Computed values

## TaSn<sub>2</sub>ScO<sub>6</sub> (Amm2)
TASK results
hole mass (harmonic mean over directions): 0.652 m_e

## AuSr<sub>2</sub>LiO<sub>4</sub> (P4/mmm)
hybrid DFT (HSE06) results
lowest optical phonon at the zone centre (negative if imaginary): 96.19 cm⁻¹

## GaIn<sub>3</sub>LuN<sub>5</sub> (R3m)
PET-OMat-S (machine-learned potential) results
energy of formation: -0.36 eV per atom

## IrPbRbH<sub>6</sub> (F-43m)
DFT (LDA) results
hole mass (harmonic mean over directions): 0.953 m_e

## PbNaSeCl (R3m)
DFT (PBEsol) results
hole mass (harmonic mean over directions): 0.817 m_e
shear modulus (Hill average): 14.64 GPa
Young's modulus (Hill average): 37.72 GPa
elastic constant C11: 52.88 GPa
elastic constant C12: 19.54 GPa

## GaNa<sub>4</sub>I<sub>5</sub> (C2/m)
DFT (r2SCAN) results
lattice constant a: 15.26 Å
lattice constant b: 4.590 Å
lattice constant c: 11.27 Å
density: 3.851 g/cm³
mean distance to the nearest neighbour: 3.238 Å
β of the conventional cell: 119.5 °

## fluorite CeO<sub>2</sub>, +1.5% [001] uniaxial strain, lateral dimensions fixed
DFT (r2SCAN) results
mean distance to the nearest neighbour: 2.365 Å
shortest distance from Ce to its first shell of neighbours: 2.365 Å
longest distance from Ce to its first shell of neighbours: 2.365 Å

## TaWS2Se2 (P3m1)
DFT (LDA) results
remark: doubtful: it includes the strain energy of another functional's geometry
energy of formation: -0.90 eV per atom

## D022 TaNi3 (I4/mmm), +2.4% biaxial strain in the (100) plane
DFT (LDA) results
density of states within about 0.2 eV of the Fermi level: 0.364 states/eV per atom
mean Fermi velocity: 4.463 10⁵ m/s
energy relative to the unstrained cell: 11.48 meV/atom
mean in-plane stress, positive in tension: 6.587 GPa

## NbW2 (Cmme)
DFT (PBEsol) results
electron-phonon coupling constant λ: 0.256
electrons' mean free path at 300 K: 15.37 nm

## AuPS<sub>2</sub> (Cm), +2.4% [001] uniaxial strain, lateral dimensions fixed
HSE06+D3 results
lowest optical phonon at the zone centre (negative if imaginary): 92.68 cm⁻¹

## PdFe (I4<sub>1</sub>/amd), ε<sub>biax</sub> = +1% in the (001) plane
DFT (LDA) results
net moment: 1.56 μB per atom
measured: unstrained Fe0.5Pd0.5 (alloy, Fm-3m): saturation moment per atom = 1.586 μB

## Al<sub>2</sub>Ga<sub>2</sub>InAs<sub>5</sub> (I-4m2), +1.5% uniaxial strain parallel to [110]
hybrid DFT (HSE06) results
volume: 24.1 Å³ per atom

## InAgTe<sub>2</sub> (R-3m)
DFT (PBEsol) results
elastic constant C33: 85.60 GPa
elastic constant C44: 32.05 GPa
Poisson's ratio (Hill average): 0.324
longitudinal speed of sound in a polycrystal: 3.541 km/s
transverse speed of sound in a polycrystal: 1.807 km/s
elastic Debye temperature: 203.3 K
measured: InAgTe2 (I-42d): transverse speed of sound = 1.504 km/s (polycrystal, 295 K, ultrasonic pulse-echo), Debye temperature = 156 K (calorimetric, low-temperature heat capacity); InAgTe2 (diamond-like, I-42d): longitudinal speed of sound = 3.159 km/s (ceramic, ultrasonic resonance interference)

## NbLi<sub>3</sub>S<sub>3</sub>Te (R3m), ε<sub>biax</sub> = -2% in the (0001) plane
DFT (r2SCAN) results
static permittivity: 4.3

## GaPdBa<sub>2</sub> (R3m)
hybrid DFT (HSE06) results
density of states within about 0.2 eV of the Fermi level: 0.931 states/eV per atom
mean Fermi velocity: 3.344 10⁵ m/s

## ZrCaO<sub>3</sub> (R-3c)
M05-2X results
calculated band gap: 8.91 eV

## TiZrCa<sub>2</sub>O<sub>6</sub> (C2/m)
DFT (PBEsol) results
volume: 12.0 Å³ per atom

## Mn<sub>2</sub>Ge (P6<sub>3</sub>/mmc), ε<sub>biax</sub> = +1% in the (0001) plane
r2SCAN+rVV10 results
net moment: 2.15 μB per atom

## ferroelectric orthorhombic HfO<sub>2</sub>, -1.5% uniaxial strain parallel to [001]
evGW0@r2SCAN results
calculated band gap: 6.42 eV
measured: unstrained HfO2 (phase not stated): band gap = 5.8 eV (approximate)

## InGaSb2 (Pmc21)
hybrid DFT (HSE06) results
calculated smallest direct gap: 0.413 eV
measured: Ga0.5In0.5Sb (alloy, F-43m): band gap = 0.43 eV

## BiGa<sub>2</sub>Sb (P-4m2)
PET-OMAD-S (machine-learned potential) results
bulk modulus: 43 GPa

## LiK<sub>2</sub>Sb (R3m)
DFT (PBEsol) results
elastic constant C33: 10.48 GPa
elastic constant C44: 8.45 GPa
Poisson's ratio (Hill average): 0.212
longitudinal speed of sound in a polycrystal: 2.976 km/s
transverse speed of sound in a polycrystal: 1.800 km/s
elastic Debye temperature: 184.7 K

## SnPbO<sub>3</sub> (R-3c)
DFT (PBEsol) results
energy of formation: -1.46 eV per atom

## Ag1 Au1 Cd1 Ge1 Te4 (#82)
DFT (LDA) results
remark: doubtful: it includes the strain energy of another functional's geometry
energy of formation: -0.07 eV per atom

## Zn<sub>2</sub>Mg<sub>3</sub>Se<sub>5</sub> (I-4m2)
DFT (PBEsol) results
calculated smallest direct gap: 1.846 eV

## SrAg2GaZn (Imm2)
r2SCAN+D3(BJ) results
calculated band gap: 0.00 eV

## CdI2-type SiS2 (P-3m1), +1.2% shear strain between [11-20] and [0001]
PBEsol on HSE06 bands with spin–orbit coupling results
electron mobility at 300 K (mean over directions): 95.46 cm²/(V s)
hole mobility at 300 K (mean over directions): 48.49 cm²/(V s)

## GaZn<sub>2</sub>Rh<sub>6</sub>Hf<sub>3</sub> (Immm)
r2SCAN+SOC results
remark: doubtful: it includes the strain energy of another functional's geometry
energy of mixing from HfRh2Zn and HfRh2Ga in the Fm-3m structure: -3.797 meV/atom

## Si<sub>2</sub>Ge<sub>3</sub>C (Imm2)
DFT (r2SCAN) results
lattice constant a: 3.681 Å
lattice constant b: 11.12 Å
lattice constant c: 5.240 Å
density: 4.430 g/cm³
mean distance to the nearest neighbour: 2.141 Å
shortest distance from Si to its first shell of neighbours: 2.355 Å

## NaClF<sub>2</sub> (C2/m)
DFT (PBEsol) results
density: 2.380 g/cm³
mean distance to the nearest neighbour: 1.994 Å
lattice constant a: 6.462 Å
lattice constant b: 3.717 Å
lattice constant c: 5.772 Å
β of the conventional cell: 103.9 °

## Eu4SSe2Te (Cmmm)
SevenNet-l3i5 (machine-learned potential) results
lowest optical phonon at the zone centre (negative if imaginary): 52.09 cm⁻¹